{"formula": "Ga4 La3 Zn2", "sg": "C2/m", "xc": "PBEsol", "cell volume per atom [Å³/atom]": 22.5}
{"formula": "Cu1 Ni6 Ti5", "sg": "Immm", "xc": "MACE-MPA-0 (machine-learned potential)", "cell volume per atom [Å³/atom]": 13.3}
{"formula": "F30 O6 Te7", "sg": "R-3", "xc": "LDA", "remark": "doubtful: it includes the strain energy of another functional's geometry", "E_f [eV per atom]": -2.02}
{"formula": "F3 N1 S1", "sg": "Pnma", "xc": "HSE06+D3", "remark": "doubtful: two programs disagree under rev-vdW-DF2", "a [Å]": 7.218, "unit-cell parameter b [Å]": 6.185, "c [Å]": 6.851}
{"formula": "rock salt indium monoarsenide", "sg": "Fm-3m", "xc": "HSEsol", "bulk elastic modulus [GPa]": 79, "measured": "bulk modulus = 40.6 GPa (rock-salt, high-pressure phase, extrapolated to zero pressure, EDXD)"}
{"formula": "Au2 Pt1 Sc1", "sg": "P4/mmm", "xc": "HSE06", "N(E) within ~0.2 eV of E_F [states/eV per atom]": 0.554, "avg. Fermi velocity v_F [10⁵ m/s]": 4.746}
{"formula": "Ru3Pt2Ag", "sg": "Cm", "xc": "r2SCAN", "cell volume per atom [Å³/atom]": 14.7}
{"formula": "Co3Ni", "sg": "P-6m2", "case": "+0.5% biaxial strain in the (0001) plane", "xc": "rSCAN", "N(E) within ~0.2 eV of E_F [states/eV per atom]": 0.770, "avg. Fermi velocity v_F [10⁵ m/s]": 3.680, "degree of spin polarisation around E_F [%]": -67.07, "highest spin moment of any atom [Bohr magnetons]": 1.812, "energy difference ΔE with respect to the unstrained lattice [meV atom⁻¹]": 0.813, "average in-plane normal stress (+ tensile, − compressive) [GPa]": 2.353}
{"formula": "Cr3Si-type triniobium aluminide", "xc": "SG4", "E_f [eV per atom]": -0.19, "measured": "formation enthalpy = -77 kJ/mol (powder, 298 K, Knudsen effusion vapour pressure)"}
{"formula": "stannite-type Cu2ZnSiTe4", "case": "-1.5% uniaxial deformation along [110]", "xc": "PBEsol", "remark": "doubtful: the gap is so narrow that the bands may be crossed or inverted", "theoretical band gap E_g [eV]": 0.07, "measured": "unstrained Cu2ZnSiTe4 (tetragonal, I-42m): band gap = 1.47 eV"}
{"formula": "Cu2 Ni2 Sn3", "sg": "Amm2", "xc": "vdW-DF2", "N(E) within ~0.2 eV of E_F [states/eV per atom]": 0.556}
{"formula": "Al1 Cr1 Mn1", "sg": "I4mm", "xc": "r2SCAN", "a [Å]": 2.841, "c [Å]": 8.734, "crystal density [g cm⁻³]": 6.309, "⟨d_NN⟩ [Å]": 2.407}
{"formula": "WPd6Ga", "sg": "P4/mmm", "case": "-1% biaxial strain in the (100) plane", "xc": "PBEsol", "theoretical band gap E_g [eV]": 0.00}
{"formula": "Al2 In6 O1", "sg": "Fm-3m", "xc": "r2SCAN", "N(E) within ~0.2 eV of E_F [states/eV per atom]": 0.420}
{"formula": "Fe1 Sc1 W1", "sg": "Imma", "xc": "PBEsol", "a [Å]": 5.174, "unit-cell parameter b [Å]": 5.204, "crystal density [g cm⁻³]": 10.12, "⟨d_NN⟩ [Å]": 2.638}
{"formula": "Co1 In1 Ni2 Sb1", "sg": "P-6m2", "case": "uniaxially strained by +1.5% along [1-100], zero transverse strain", "xc": "MACE-MPA-0 (machine-learned potential)", "energy difference ΔE with respect to the unstrained lattice [meV atom⁻¹]": 2.207, "axial stress under uniaxial loading (tensile positive) [GPa]": 2.944}
{"formula": "PtAg2CuSn2", "sg": "Immm", "xc": "PBEsol", "N(E) within ~0.2 eV of E_F [states/eV per atom]": 0.364}
{"formula": "Au4 Ba3 Cd1 Li3", "sg": "Cm", "xc": "PET-MAD-S 1.6 (machine-learned potential)", "E_f [eV per atom]": -0.60}
{"formula": "C20H17ClN2O4", "sg": "P1", "case": "under 8 GPa", "xc": "rVV10", "remark": "doubtful", "electron effective mass [m0]": 3.18}
{"formula": "Br2 Cu1 Fe1 I2", "sg": "C2", "xc": "MACE-MPA-0 (machine-learned potential)", "E_f [eV per atom]": -0.49}
{"formula": "Al4 Co1 Ta2", "sg": "Cm", "xc": "PET-OMat-S (machine-learned potential)", "wavenumber of the lowest-lying optical phonon at the Brillouin zone centre (negative if imaginary) [cm-1]": 84.79}
{"formula": "In1 Sc1 Te3", "sg": "Cmc21", "case": "-1.5% uniaxial deformation along [100]", "xc": "HSE06+D3", "maximum distance from Te to its first-shell neighbors [Å]": 2.971, "strain averaged over the two transverse directions [%]": 0.395}
{"formula": "Co3 Si1", "sg": "Fm-3m", "case": "same cell size and shape as Ru3Si", "xc": "HSE06", "theoretical band gap E_g [eV]": 0.00, "measured": "unstrained Co3 Si1 (phase not stated): band gap = 0 eV (metallic, no gap)"}
{"formula": "Ag3 Mn1 Se4", "sg": "I-42m", "case": "ferromagnetic order", "xc": "r2SCAN", "net magnetic moment μ [Bohr magnetons per atom]": 0.26}